According to SevenNet-0 (machine-learned potential), In4AlP3Sb2 (Imm2) (at 8 GPa) has a V/N of 25.5 Å³ per atom.
Experiment gives SrCl2 (Fm-3m) a volume of 28.23 Å³/atom (diffraction). According to DFT-PBEsol, cubic strontium chloride has a V/N of 27.5 Å³ per atom.
In experiments on ZnGeAs2 (I-42d), the volume is 22.40 Å³/atom (diffraction). According to DFT-HSE06, chalcopyrite zinc germanium arsenide (I-42d) has a V/N of 22.8 Å³ per atom.
According to GFN1-xTB (tight binding), the indium gallium aluminum phosphide InGa3Al2P6 (Pmm2) has a V/N of 22.5 Å³ per atom.